First-principles data

orthorhombic SiSO (I212121, #24) was studied in WC, where its cell volume per atom equals 17.8 A^3/atom. monoclinic Cu4MgCaSi2Se6Te2 (Cm, #8) was studied in PET-OMat-S (machine-learned potential), where its cell volume per atom equals 24.3 A^3/atom. La4Te2SeS (P2/m) was studied in HSEsol, where its cell volume per atom equals 29.3 A^3/atom. orthorhombic Co3Mn2Ta (Cmmm, #65) was studied in DFT-PBEsol, where its cell volume per atom equals 12.2 A^3/atom. Within DFT-r2SCAN, rock-salt HfB (Fm-3m) is found to have a cell volume per atom of 14.0 A^3/atom. Pb5Se5S (C2/m) was studied in DFT-PBEsol, where its cell volume per atom equals 28.3 A^3/atom. Within vdW-DF3-opt1, Hf6CO2 (P-31m) is found to have a cell volume per atom of 15.2 A^3/atom. Al8P5Bi2As (Pm) was studied in MACE-MPA-0 (machine-learned potential), where its cell volume per atom equals 23.4 A^3/atom. Within HSE06+D3, CuTeSeCl (P21/c) is found to have a cell volume per atom of 25.7 A^3/atom. monoclinic InSbNb2O8 (C2, #5) was studied in DFT-HSE06, where its cell volume per atom equals 12.1 A^3/atom. trigonal Cs2SiH6 (P-3m1, #164) was studied in DFT-HSE06, where its cell volume per atom equals 16.6 A^3/atom. Within DFT-r2SCAN, monoclinic Ni2Pt3Co (C2/m, #12) is found to have a cell volume per atom of 13.2 A^3/atom. Within r2SCAN+rVV10, monoclinic Ni8ScP2 (C2/m, #12) is found to have a cell volume per atom of 11.5 A^3/atom. tetragonal Zn2Rh2Sr (I4/mmm, #139) was studied in r2SCAN+D3(BJ)-ATM, where its cell volume per atom equals 18.7 A^3/atom. Within EAM (force field), WPt2 (Cmcm) is found to have a cell volume per atom of 16.2 A^3/atom. orthorhombic CrB4 (Pnnm, #58) was studied in DFT-PBEsol, where its cell volume per atom equals 7.2 A^3/atom. In the lab, CrB4 (Immm) shows a volume of 7.48 Å³/atom (293 K, diffraction). Within rVV10, MnSnS4 (P2/m) is found to have a cell volume per atom of 20.7 A^3/atom. trigonal LuLaO3 (P3m1, #156) was studied in AM05, where its cell volume per atom equals 14.4 A^3/atom. Within r2SCAN+rVV10, tetragonal ZrNi2Ge2 (P4/nmm, #129) is found to have a cell volume per atom of 14.5 A^3/atom. Mg2GaGe (P21/m) was studied in DFT-PBEsol, where its cell volume per atom equals 19.7 A^3/atom. tetragonal InNbHf (I4mm, #107) was studied in PET-OMAD-S (machine-learned potential), where its cell volume per atom equals 20.0 A^3/atom. Within SevenNet-0 (machine-learned potential), orthorhombic RbIO2F2 (Pca21, #29) is found to have a cell volume per atom of 20.1 A^3/atom. Within DFT-r2SCAN, rhombohedral Zn3CdSe3Te (R3m, #160) is found to have a cell volume per atom of 25.5 A^3/atom. rhombohedral MoW2Ta2 (R-3m, #166) was studied in DFT-PBEsol, where its cell volume per atom equals 16.3 A^3/atom. tetragonal Ni8V (I4/mmm, #139) was studied in MACE-MPA-0 (machine-learned potential), where its cell volume per atom equals 11.1 A^3/atom. Within DFT-HSE06, orthorhombic CdMgKCsSb2 (Pmm2, #25) is found to have a cell volume per atom of 35.3 A^3/atom. Within DFT-r2SCAN, tetragonal AgScSe2 (P-421m, #113) is found to have a cell volume per atom of 22.0 A^3/atom. cubic GaAuZr (F-43m, #216) was studied in DFT-r2SCAN, where its cell volume per atom equals 20.5 A^3/atom. Within PET-OMAD-S (machine-learned potential), TaWAu (P4/nmm) is found to have a cell volume per atom of 16.6 A^3/atom. Within DFT-HSE06, Mg5STe4 (Imm2) is found to have a cell volume per atom of 31.1 A^3/atom. Within DFT-HSE06, LuAlO3 (Pm-3m) is found to have a cell volume per atom of 9.8 A^3/atom. Within DFT-HSE06, Cs4AlGa3H8 (Cm) is found to have a cell volume per atom of 23.2 A^3/atom.